Calculated properties

Task: estimate the MS1 result for thortveitite-type Sc2Ge2O7 [C2/m] ((100) in-plane biaxial strain of +0.75%).
Answer: V/N 12.8 A^3/atom

Q: What does PBE0 give for NaIrSSe [R3m]?
A: The V/N is 22.9 A^3/atom.

Q: What does DFT (r2SCAN) give for Ga2O3 [Ia-3] (at 3 GPa)?
A: The V/N is 9.8 A^3/atom.
In the lab, Ga2O3 (C2/m) at ambient pressure shows a volume of 10.44 Å³/atom (273 K, diffraction).

Task: estimate the DFT (PBEsol) result for BaScAgS2Se [Cmcm] (under 1 GPa).
Answer: V/N 22.6 A^3/atom

Task: estimate the hybrid DFT (HSE06) result for SnPb3S8 [R-3].
Answer: V/N 27.4 A^3/atom

Task: estimate the OFR2 result for Ru2RhAl3 [Cmmm].
Answer: V/N 13.1 A^3/atom

Q: What does SG4 give for NbMo7C4 [P3m1]?
A: The V/N is 12.4 A^3/atom.

Task: estimate the HISS result for MnPd5 [P-62m] (remark: not the ground state).
Answer: V/N 15.2 A^3/atom

Task: estimate the DFT (PBEsol) result for CsScGeBr3Cl3 [P1].
Answer: V/N 35.1 A^3/atom

Task: estimate the r²SCAN+D3(BJ) result for MgTa2O6 [Amm2].
Answer: V/N 16.8 A^3/atom
As measured, MgTa2O6 (P42/mnm) has a volume of 11.38 Å³/atom (diffraction).

Task: estimate the DFT (r2SCAN) result for CoAuBi3 [P21/m] ((001) in-plane biaxial strain of -1%).
Answer: V/N 24.6 A^3/atom

Q: What does DFT (r2SCAN) give for In2B5N6P [R3m]?
A: The V/N is 9.3 A^3/atom.

Q: What does CHGNet 0.3.0 (machine-learned potential) give for AuAgCl6 [R-3] ((0001) in-plane biaxial strain of -0.5%)?
A: The V/N is 24.4 A^3/atom.

Q: What does HISS give for ordered Ga0.5Al0.5P0.75Sb0.25 [Cmm2]?
A: The V/N is 22.1 A^3/atom.

Q: What does PET-OMat-S (machine-learned potential) give for Ga3BAs4 [R3m]?
A: The V/N is 21.3 A^3/atom.

Task: estimate the DFT (r2SCAN) result for ordered GeS0.2Se0.6Te0.2 [I4mm].
Answer: V/N 23.4 A^3/atom

Task: estimate the HSE06+D3(BJ) result for ordered In2Se2.5S0.5 [Cm] (+2.4% uniaxial strain parallel to [010]).
Answer: V/N 24.4 A^3/atom

Q: What does PET-OMat-S (machine-learned potential) give for Mg2CdZn3Se6 [P3m1]?
A: The V/N is 25.7 A^3/atom.

Q: What does r²SCAN+SOC give for La3CuN3 [P4/mmm]?
A: The V/N is 17.7 A^3/atom.

Task: estimate the DFT (PBEsol) result for SrNb2Pt2 [I4/mmm].
Answer: V/N 21.2 A^3/atom

Q: What does DFT (PBEsol) give for V4PdZn [P4/mmm]?
A: The V/N is 13.4 A^3/atom.

Task: estimate the HISS result for CdZn4S3Te2 [R3m] (-1.5% biaxial strain in the (11-20) plane).
Answer: V/N 23.7 A^3/atom

Task: estimate the DFT (r2SCAN) result for ScGe2SbTe5 [Cm].
Answer: V/N 30.8 A^3/atom

Task: estimate the SCAN result for α-NaFeO2-type SrHfN2 ((0001) in-plane biaxial strain of -1%).
Answer: V/N 13.9 A^3/atom

Task: estimate the DFT (PBEsol) result for TiPtIn [P63/mmc].
Answer: V/N 17.0 A^3/atom

Q: What does DFT (r2SCAN) give for ordered Ge0.2Si0.8C [R3m]?
A: The V/N is 10.6 A^3/atom.

Q: What does DFT (r2SCAN) give for CaAg2Ga3 [P6/mmm]?
A: The V/N is 19.1 A^3/atom.

Q: What does OFR2 give for NiCu3Ag2 [P-3m1] (+1% uniaxial strain parallel to [0001])?
A: The V/N is 13.2 A^3/atom.

Q: What does DFT-LDA give for zinc-blende AlP [F-43m] ((111) in-plane biaxial strain of -0.8%)?
A: The V/N is 19.9 A^3/atom.

Q: What does DFT (r2SCAN) give for Nb2Co3Al [Cmmm]?
A: The V/N is 13.1 A^3/atom.

Q: What does PET-MAD-S 1.6+D3(BJ) (machine-learned potential) give for CaThI6 [C2/m]?
A: The V/N is 44.8 A^3/atom.

Task: estimate the DFT (PBEsol) result for CsIrTe2 [R-3m].
Answer: V/N 29.9 A^3/atom